Simulation summary

* Ca₂Rh₁₂Si₇ (calcium rhodium silicide) (P6̄): r2SCAN majority-minus-minority spin polarisation of the current 0.00 %, smallest principal plasma frequency 1.77 eV, free-carrier plasma frequency along the direction where it is highest 2.30 eV, electron mean free path–resistivity product λρ_0 30.8 10⁻¹⁶ Ω m², ρλ along the best axis 19.8 10⁻¹⁶ Ω m², ρλ along the worst axis 42.6 10⁻¹⁶ Ω m²
* Cu₂₄MnSn₃W₄S₃₂ (I4̄2m): r2SCAN bulk modulus 81 GPa
* MgB9N (R-3m), Co on B's site: the study of a defect (r2SCAN, against HSE06's band edges) ΔHf of the defect at EF = E_VBM + Eg/2 in its most favorable growth limit 3.90 eV, formation energy of the defect on its preferred site (Fermi level at midgap, most favourable chemical potentials) 3.90 eV
* CuBe2GaTe4 (I-4), elements: metals: r2SCAN minimum site-exchange energy of two unlike atoms 0.25 eV
* intermetallic Sc₅MgAl₃ (P6₃/mcm): r2SCAN formation energy -0.4 eV atom⁻¹
* AlGeTe (R3̄m): HSE06 calculated Eg^dir 1.45 eV, calculated energy gap including spin-orbit interaction 1.38 eV, theoretical density 4.20 g/cm3, energy relative to the most stable decomposition products -30 meV atom⁻¹
* CrPd₂₃Sb₁₂Te₁₂ (R3): r2SCAN largest site-resolved magnetic moment 3.47 Bohr magnetons, Js 0.04 T, abs(P(EF)) 5 %, ferromagnetic stabilization energy relative to the lowest competing magnetic order 11 meV per magnetic atom
* ScB₃O₆ (Ibam): HSE06 calculated Eg^dir 5.86 eV
* scheelite-type BaMoO₄: r2SCAN+U+rVV10 bulk modulus 68 GPa [experimental value: bulk modulus 56 GPa (scheelite, high-pressure synchrotron powder X-ray diffraction)]
* Ga3O3N (R-3m): HSE06 calculated Eg^dir 3.43 eV, calculated energy gap including spin-orbit interaction 3.42 eV
* Mg₃Bi₄Sb₂ (magnesium bismuth antimonide) (P1̄), (010) facet: r2SCAN+rVV10 WF 4.2 eV
* Ir₂AlGe₂ (iridium aluminum germanide) (P3̄m1): r2SCAN atomic volume 16 Å³ per atom
* Au(SeO₃)Cl (P1̄): r2SCAN+rVV10 total magnetic moment per atom 0.0 Bohr magnetons per atom
* Y₂C (yttrium carbide) (R3̄m), (101̄4) facet: LDA surface energy 1.1 J m-2
* Ge₃As₂Te₆ (R3̄m): vdW-DF-cx formation energy -0.1 eV atom⁻¹
* CuCd₂GaSe₄ (copper cadmium gallium selenide) (I4̄2m), V_Se× center, Se-rich regime: r2SCAN+rVV10 formation enthalpy 2.8 eV